Simulation summary

aluminum arsenide
functional: PBE
cell volume per atom: 23.6 A^3/atom
lab value: volume = 22.67 Å³/atom (diffraction)

silica [Ama2], +2% biaxial strain in the (100) plane, other dimensions held
functional: MACE-MPA-0 (machine-learned potential)
strain energy Es: 2.557 meV/atom
⟨σ∥⟩ (tension positive): 1.333 GPa

Au2Sb [P4/nmm], on the lattice of Cu2Sb
functional: PBEsol
density of states within about 0.2 eV of the Fermi energy: 0.300 states/eV per atom

CsInHf2O6 [P4/mmm]
functional: MACE-MPA-0 (machine-learned potential)
cell volume per atom: 14.5 A^3/atom